trigonal Pt2Se6Zr (space group No. 164) by r²SCAN+D3(BJ)-ATM → volume 23 Å³/atom
Sr4Y3Sc5O16 (space group Pm) by PBEsol → volume 13 Å³/atom
orthorhombic BaS2 (space group No. 71) by WC → volume 29 Å³/atom [experiment: BaS2 (C2/c): volume 29.04 Å³/atom (diffraction)]
tetragonal RuTaZr (space group No. 107) by SOGGA → volume 17 Å³/atom
rhombohedral BiGeTe3 (space group No. 148), [1-100] axis strained uniaxially by +3% by HSE06+D3(BJ) → volume 32 Å³/atom
orthorhombic AuCuNi2 (space group No. 65) by WC → volume 13 Å³/atom
hexagonal C2GaSnV4 (space group No. 187) by r2SCAN → volume 13 Å³/atom
tetragonal Ba5In (space group No. 123), under biaxial strain of -1.2% in the (100) plane by HSE12 → volume 58 Å³/atom
hexagonal BrF2Na (space group No. 194) by PBEsol → volume 18 Å³/atom
rhombohedral CaPbTe2 (space group No. 166) by PBEsol → volume 33 Å³/atom
HfCrPt4 (space group Pmmm) by HSE06 (remark: not the ground state; doubtful) → volume 16 Å³/atom
tetragonal CGe2Si (space group No. 115), at 3 gigapascals by GFN1-xTB (tight binding) → volume 17 Å³/atom
hexagonal B2Co3Y (space group No. 191) by HSEsol → volume 10 Å³/atom [experiment: volume 11.18 Å³/atom (diffraction)]
MgAl (space group Pm-3m) by HSEsol → volume 19 Å³/atom
zinc-blende BeTe by HSE06 → volume 22 Å³/atom
InAl3Sb4 (space group I-42m) by r2SCAN → volume 31 Å³/atom